DFT results

| Formula | Space group | Case | Functional | Remark | Calculated band gap E_g [eV] | experimental value |
|---|---|---|---|---|---|---|
| SnPtS4 | C2/m | - | DFT-HSE06 | - | 1.7 | - |
| boron nitride | #42 | - | rVV10 | - | 3.4 | BN (P63/mmc): optical gap 5.96 eV (luminescence excitation) |
| FeNiSi2O6 | R-3 | - | DFT (LDA) | doubtful | 0.0 | - |
| Ti6AgAu | #123 | P4/mmm-ordered, unlike-pair fraction 33% | vdW-DF-C09 | - | 0.0 | - |
| Pb2ZrSnO6 | Pmm2 | -1.5% uniaxial strain along [100] | HSE06@PBE | doubtful: the k-points may have missed a band edge, or a crossing of bands | 4.0 | - |
| Ti2CuAl3 | #8 | - | DFT-r2SCAN | - | 0.0 | - |
| LaNiGa2 | #65 | uniaxial [010] strain of +3.6% | DFT-PBE | - | 0.0 | - |
| WMoO4 | P-6m2 | +1% biaxial strain in the (0001) plane | LDA (VWN) | - | 0.2 | - |
| tetragonal PbTiO3 | P4mm | +4.5% uniaxial strain along [110] | r²SCANh | - | 2.6 | - |
| Ni2CuSn | #40 | under biaxial strain of +1% in the (001) plane | DFT-PBE | - | 0.0 | - |
| nickel tungstate | #65 | collinear AFM, moments changing sign from one (001) plane to the next | DFT (LDA) | - | 0.0 | NiWO4 (monoclinic wolframite, P2/c): band gap 3.0 eV (powder, 300 K, optical absorption) |
| rutile hafnium oxide | - | - | HSE06@PBE | - | 5.8 | HfO2 (phase not stated): band gap 5.68 eV |